{"compound": "MgBe2AlN3", "space_group": "R3m", "method": "HSE", "calculated band gap [eV]": 5.36}
{"compound": "OsPS", "space_group": "P2₁/c", "method": "r²SCAN+rVV10", "calculated band gap [eV]": 1.08}
{"compound": "CdIn2SiP4", "space_group": "I-42m", "method": "HSE", "calculated band gap [eV]": 2.06}
{"compound": "RbNaMgCl₄", "space_group": "Pnma", "method": "r²SCAN", "calculated band gap [eV]": 5.81}
{"compound": "BiAsO₄", "space_group": "P2₁/m", "method": "HSE", "calculated band gap [eV]": 4.81}
{"compound": "Cs6Rb2HfSnO8", "space_group": "P21", "method": "HSE", "calculated band gap [eV]": 4.01}
{"compound": "ScHO", "space_group": "R3̄m", "method": "HSE", "calculated band gap [eV]": 3.25}
{"compound": "LiAl2TaN4", "space_group": "Pmn21", "method": "HSE", "calculated band gap [eV]": 4.61}
{"compound": "In₄O", "space_group": "P3̄m1", "method": "r²SCAN", "calculated band gap [eV]": 0.00}
{"compound": "AuAlTe₂", "space_group": "Pna2₁", "method": "HSE", "calculated band gap [eV]": 1.32}
{"compound": "ordered K₀.₅Na₀.₅LiMgSiS₄", "space_group": "P4̄", "method": "HSE", "calculated band gap [eV]": 4.48}
{"compound": "Li₆Nb₂O₇", "space_group": "P1̄", "method": "HSE", "calculated band gap [eV]": 1.24}
{"compound": "ordered AgMg₂.₅Cd₁.₅I₉", "space_group": "P1", "method": "HSE", "calculated band gap [eV]": 3.22}
{"compound": "Sr2BeSi2O7", "space_group": "P-421m", "method": "HSE", "calculated band gap [eV]": 6.80}
{"compound": "Tl₄RaSe₇", "space_group": "Pmn2₁", "method": "r²SCAN+rVV10", "calculated band gap [eV]": 0.56}
{"compound": "HfP2O7", "space_group": "P21/c", "method": "r²SCAN", "calculated band gap [eV]": 6.05}
{"compound": "wurtzite CdS", "space_group": "P6₃mc", "method": "r²SCAN", "calculated band gap [eV]": 1.63, "experimental value": "band gap = 2.5 eV (wurtzite)"}
{"compound": "K₂AgAu₂", "space_group": "Imm2", "method": "r²SCAN+rVV10", "calculated band gap [eV]": 0.00}
{"compound": "Ba₁₁Zr₅Sb₆O₃₃", "space_group": "R3m", "method": "HSE", "calculated band gap [eV]": 2.98}
{"compound": "CaDyTiNbO₄N₂", "space_group": "P2₁", "method": "HSE", "remark": "4f levels left out", "calculated band gap [eV]": 2.91}
{"compound": "Cs₄Cu₂Cd₅S₈", "space_group": "Pban", "method": "HSE", "calculated band gap [eV]": 2.99}
{"compound": "Na₂Ca(O₂)₂", "space_group": "Immm", "method": "r²SCAN+rVV10", "calculated band gap [eV]": 2.38}
{"compound": "SrZnO₂", "space_group": "I4̄m2", "method": "DD-r²SCANH with spin-orbit coupling", "calculated band gap [eV]": 5.28, "experimental value": "SrZnO2 (Pnma): band gap = 3.95 eV (nanostructure, optical absorption edge)"}
{"compound": "SnTa₂MoSe₃S₃", "space_group": "P6₃", "method": "HSE", "calculated band gap [eV]": 1.14}
{"compound": "Ba₁₁InSb₂As₇", "space_group": "Iba2", "method": "HSE", "calculated band gap [eV]": 1.44}
{"compound": "SnGeSe₃", "space_group": "R3", "method": "HSE06+D3", "calculated band gap [eV]": 0.34}
{"compound": "ThSn₆Ru₄Te₆", "space_group": "R3̄", "method": "DD-RSH-CAM with spin-orbit coupling", "calculated band gap [eV]": 0.36}
{"compound": "LaAc₂BiThO₄Te", "space_group": "P4/nmm", "method": "HSE", "calculated band gap [eV]": 1.04}
{"compound": "Sr₃YBi₃", "space_group": "P2₁3", "method": "HSE", "calculated band gap [eV]": 1.08}
{"compound": "YInTeSe", "space_group": "R3m", "method": "HSE06+D3", "calculated band gap [eV]": 0.49}
{"compound": "Mn₃FeNi₆", "space_group": "P4/mmm", "method": "r²SCAN", "calculated band gap [eV]": 0.00}
{"compound": "Zn₂AuInTe₄", "space_group": "I4̄2m", "method": "HSE", "calculated band gap [eV]": 1.01}